| Crystal | Symmetry | Case | Method | Remark | Result | experiment |
|---|---|---|---|---|---|---|
| ordered SnS1.5Te0.25Se0.25 | Pm, no. 6 | - | r2SCAN | doubtful: it includes the strain energy of another functional's geometry | mixing energy relative to Sn2S3Se and Sn2S3Te in the Pm structure 1.936 meV per atom | - |
| ordered Hf0.5Ti0.5MoSi2 | C2/m, no. 12 | - | r2SCAN | - | density of states within about 0.2 eV of the Fermi energy 0.230 states/eV per atom | - |
| LGSe | Pna2_1, no. 33 | Br(Se) (site 1 of 2), 1 in 16 | PBEsol+D3(BJ) | doubtful: it includes the strain energy of another functional's geometry | energy of substitution 0.62 eV | - |
| Cu3NiRu (110) surface | I4mm, no. 107 | 7.1 Å film | MACE-MPA-0 (machine-learned potential) | - | γ_surf 1.71 J/m² | - |
| Mg2TiSn3O10 | Cm | - | LDA | doubtful | orientationally averaged effective hole mass (harmonic average) 2.870 mₑ | - |
| Na2TaNbO6 | R-3 | (11-20) surface, 11.0 Å film | PBE | - | calculated direct gap Eg,dir 2.869 eV | - |
| tungsten digermanide | I4/mmm, no. 139 | - | rVV10 | - | density of states within about 0.2 eV of the Fermi energy 0.275 states/eV per atom; average Fermi velocity 4.523 10⁵ m/s | - |
| MnVP (100) surface | P4/nmm, no. 129 | 3.5 Å film | revPBE | doubtful | density of states within about 0.2 eV of the Fermi energy 1.051 states/eV per atom; electron spin polarization in an energy window around EF -21.21 %; maximum spin magnetic moment on a single atom 3.418 μB | - |
| ZnAl3Pd2Pt2 | Fmm2, no. 42 | - | SevenNet-0 (machine-learned potential) | doubtful | shear sound speed (polycrystalline) 1.242 km s⁻¹; Debye temperature (elastic) 171.7 K | - |
| InPt6Sb | P4/mmm, no. 123 | neutral V(Sb), 32-atom cell, from the pure elements | PBE | - | E_form 1.66 eV | - |
| NbSnS4 | C2/m | - | PBE+D3(BJ) | - | average volume per atom 21.0 Å^3/atom | - |
| In8P3As5 | P2 | Sn substituting for In (site 5 of 5), 6.25% Sn | r2SCAN | - | unit-cell edge length a 8.583 Å; cell parameter along the b axis 6.052 Å; unit-cell edge length c 9.550 Å; average of the 4 shortest interatomic distances from the doping site 2.668 Å; change in cell volume per atom 1.080 % | - |
| sodium tetrahydrogallate | Cmcm, no. 63 | Li(Na), 1 in 6 | HSE06@PBE | - | calculated widest DOS gap near the Fermi level EF 5.726 eV; calculated energy of the lowest unoccupied state relative to the highest occupied state 5.726 eV | - |
| SnBeS2 | Cm | sheet, 3 layers | PBE+D3(BJ) | - | cleavage energy 0.46 J/m² | - |
| ThGeTe | I4/mmm, no. 139 | Cl(Te), 1 in 10 | r2SCAN | - | unit-cell edge length a 4.209 Å; unit-cell edge length c 18.46 Å; average of the 9 shortest interatomic distances from the doping site 3.510 Å; change in cell volume per atom -0.798 % | - |
| Ga2Al3P3As2 | Imm2 | (100) surface, 7.9 Å film | r2SCAN | doubtful: it includes the strain energy of another functional's geometry | γ_surf 0.89 J/m² | - |
| strontium chromate (001) surface | P2_1/c, no. 14 | 3.4 Å film | PBE | doubtful | EA 4.10 eV | - |
| ordered W0.5Mo0.5N | P3m1, no. 156 | - | PBE | - | density of states within about 0.2 eV of the Fermi energy 0.638 states/eV per atom; average Fermi velocity 3.767 10⁵ m/s | - |
| MoHfSi (001) surface | Pnma, no. 62 | 12.3 Å film | PBE | - | work function Φ 4.26 eV | - |
| TaAlPbBaO6 | F-43m, no. 216 | - | revPBE | - | ΔEf -2.42 eV per atom | - |
| CsI | - | (001) film, about 8 Å thick, with Tl for the outermost Cs | HSE03 | - | IP 6.25 eV | - |
| Si2CGe (11-20) surface | R3m, no. 160 | 5.0 Å film | r2SCAN | - | work function Φ 5.01 eV | - |
| Ga2Al2SiO8 | C2/m, no. 12 | Ge(Ga), 1 in 4 | PBE | - | unit-cell edge length a 12.25 Å; cell parameter along the b axis 2.920 Å; unit-cell edge length c 9.347 Å; average of the 4 shortest interatomic distances from the doping site 1.905 Å; change in cell volume per atom 1.488 % | - |
| cubic barium yttrium tantalate (110) surface | - | 12.0 Å film | r2SCAN | - | calculated direct gap Eg,dir 2.883 eV | bulk Ba2YTaO6 (Fm-3m): band gap = 4.6 eV (powder, diffuse reflectance) |